rhombohedral ordered Cd0.2Hg0.8S(11-20) surface (R3m), 4.1 Å film by MACE-MPA-0 (machine-learned potential) -> γ_surf 0.1 J/m²
monoclinic ordered HfSnS3.5Se0.5 (Cm), neutral S vacancy (site 4 of 5), 24-atom cell, from the pure elements by MACE-MPA-0 (machine-learned potential) -> E_form 1.2 eV
orthorhombic CoNi3Si8 (Pmmm), Cu substitutional on Ni (site 1 of 2), 1 in 6 by LDA (remark: doubtful: it includes the strain energy of another functional's geometry) -> substitution energy 2.1 eV
chalcopyrite CuGaSe2 (I-42d), (110) surface, 4.0 Å film by PBE -> electron affinity χ 3.8 eV; vs measured: CuGaSe2 (I-42d): electron affinity = 4 eV
trigonal WSSe (P3m1), neutral W-on-Se antisite defect (site 2 of 4), 36-atom cell, from the pure elements by PET-OMat-S (machine-learned potential) (remark: doubtful: it includes the strain energy of another functional's geometry) -> E_form 5.0 eV
rhombohedral ordered Sn0.5Ge0.5Se0.5Te0.5(11-20) surface (R3m), 4.2 Å film by PBEsol -> E_vac − E_VBM 4.7 eV
tetragonal VTaC2 (P4/mmm) by r2SCAN -> formation energy -0.6 eV atom⁻¹
trigonal CoAgSb2(10-10) surface (P-3m1), 3.5 Å film by PBEsol (remark: doubtful: it includes the strain energy of another functional's geometry) -> γ_surf 1.0 J/m²
monoclinic ordered Ga0.5AlIn0.5O3 (Pm) by PBE (remark: doubtful) -> hole effective mass mh* harmonically averaged over directions 2.093 mₑ
PbCdSSe (R3m), (11-20) surface, 8.1 Å film by PET-MAD-S 1.6 (machine-learned potential) -> γ_surf 0.3 J/m²
tetragonal ordered Ni3Ge0.5Si0.5 (P4/mmm), neutral Ni-on-Ge antisite defect, 32-atom cell, from the pure elements by LDA (remark: doubtful: it includes the strain energy of another functional's geometry) -> E_form 2.1 eV
tetragonal NbP(110) surface (I4_1md), 5.9 Å film by PBE (remark: doubtful: it includes the strain energy of another functional's geometry) -> γ_surf 2.2 J/m²
orthorhombic TiW(010) surface (Cmmm), 9.0 Å film by r2SCAN -> E_vac − EF 4.7 eV
Zn2PBr (R3m), sheet, 4 layers by PBE+D3(BJ) (remark: doubtful) -> E_vac − EF 4.1 eV
rhombohedral AgAl (R-3m) by PET-MAD-S 1.6 (machine-learned potential) -> cell volume per atom 16 Å^3/atom
AlB2N3 (Cm), (010) surface, 4.0 Å film by LDA -> E_vac − E_VBM 5.5 eV
tetragonal ordered In0.5Al0.5N (I-42d) by HSE06@PBE -> calculated width of the largest electronic gap close to EF 2.514 eV, calculated energy gap between occupied and unoccupied states 2.514 eV; vs measured: In0.5Al0.5N (alloy, wurtzite, P63mc): optical gap = 2.56 eV (film, sputtered on sapphire, degenerate n-type 10^20-10^21 cm-3, Burstein-Moss shifted)
monoclinic ordered Ta1.5Nb0.5O5 (Cm) by SevenNet-l3i5 (machine-learned potential) -> cell volume per atom 14 Å^3/atom
monoclinic Sn3S2Se4 (Cm) by HSE06@PBE -> calculated min. direct gap 1.299 eV
FeCo5 (P-6m2), (11-20) surface, 4.9 Å film by PBEsol -> E_vac − EF 4.5 eV
monoclinic Ga3Te2Se (Cm) by LDA -> calculated min. direct gap 0.541 eV; vs measured: Ga3Te2Se (alloy, C2/m): band gap = 1.78 eV (nanostructure, room-temperature photoluminescence)
SiV2MoO10 (P-4), sheet, 1 layer by PBE+D3(BJ) -> electron affinity χ 6.4 eV
hexagonal HfMoPb2S4 (P-6m2), neutral Mo vacancy, 32-atom cell by PBEsol -> mean radial shift ⟨Δr⟩ of the defect's first neighbours (negative if inward) -0.042 Å, largest host-atom relaxation distance 0.535 Å
rhombohedral SnCdSeTe(11-20) surface (R3m), 4.3 Å film by PBE -> γ_surf 0.1 J/m²